Computed values

Al$_2$MgS$_2$Se$_2$ (R-3m, No. 166), -2.4% (0001) biaxial strain by PBE+D3(BJ) => mean atomic volume 21 Å3/atom
cubic perovskite MgO$_3$Ti by HSE06 hybrid DFT => calculated band gap 3.1 eV [expt.: MgO3Ti (R-3): band gap 3.7 eV (298 K)]
FeGe$_2$ (Fmmm, No. 69), +4.5% shear, axes [100] and [001] by r2SCAN meta-GGA => magnetic moment per atom 0.0 μB per atom
TiSi3O8 (P3m1) by GGA-PBE => mean atomic volume 19 Å3/atom
Pt$_2$S$_6$Sn (P-3m1, No. 164) by GGA-PBE => calculated direct gap E$_g$,dir 1.072 eV
Ta4VC5 (I4/mmm) by PET-OMAD-S (machine-learned potential) (remark: without LO-TO splitting) => highest optical phonon frequency at Γ 793 1/cm
ordered Cd$_{0.25}$Mg$_{0.75}$Te (P-4m2, No. 115) by PBEsol0 => calculated direct gap E$_g$,dir 3.368 eV [expt.: Cd0.25Mg0.75Te (alloy, F-43m): band gap 2.8 eV (film)]
Li$_2$NbSe$_6$Ta (R3, No. 146) by SevenNet-0 (machine-learned potential) => G$_H$ 7.92 GPa, Young's modulus (Voigt–Reuss–Hill average) 19.72 GPa, C$_{11}$ 31.42 GPa, C$_{12}$ 7.76 GPa, C$_{13}$ 5.47 GPa, C$_{33}$ 19.51 GPa
AgFe (P4/mmm, No. 123), constrained to the FePt lattice by EAM (force field) => bulk elastic modulus 200 GPa
P$_4$TeTi$_2$ (P-6m2, No. 187) by DFT-LDA (remark: doubtful: it includes the strain energy of another functional's geometry) => E$_f$ 0.1 eV per atom
B$_2$C$_3$O$_3$Zn$_6$ (Pmm2, No. 25), at 9 GPa by GGA-PBE => longest center-to-vertex distance in the C coordination polyhedron 2.493 angstrom, relative volume variation -11.21 %
BaMnSb$_2$ (I4/mmm, No. 139), at 2 GPa by GGA-PBEsol => max. atomic spin moment m$_s$ 3.567 μB [expt.: BaMnSb2 (I4/mmm): ordered moment 3.95 μB (for Mn, at 4 K, by neutron diffraction, on a single crystal)]
KTiOSe (Pmm2) by GGA-PBEsol => near-Fermi-level density of states (DOS, window half-width ≈ 0.2 eV) 0.531 states/eV per atom, average electron speed at the Fermi level 1.931 10⁵ m/s, spin polarization near E$_F$ 95.79 %, max. atomic spin moment m$_s$ 0.702 μB
CuCdZn2O4 (Pm) by GGA-PBE => mean atomic volume 13 Å3/atom
AsNiSe3 (C2/m), at 4.5 GPa by DFT-LDA => near-Fermi-level density of states (DOS, window half-width ≈ 0.2 eV) 0.600 states/eV per atom
Ge$_4$NiPt$_2$Ru (Pm, No. 6) by PET-OMat-S (machine-learned potential) => G$_H$ 52.24 GPa, Young's modulus (Voigt–Reuss–Hill average) 139.9 GPa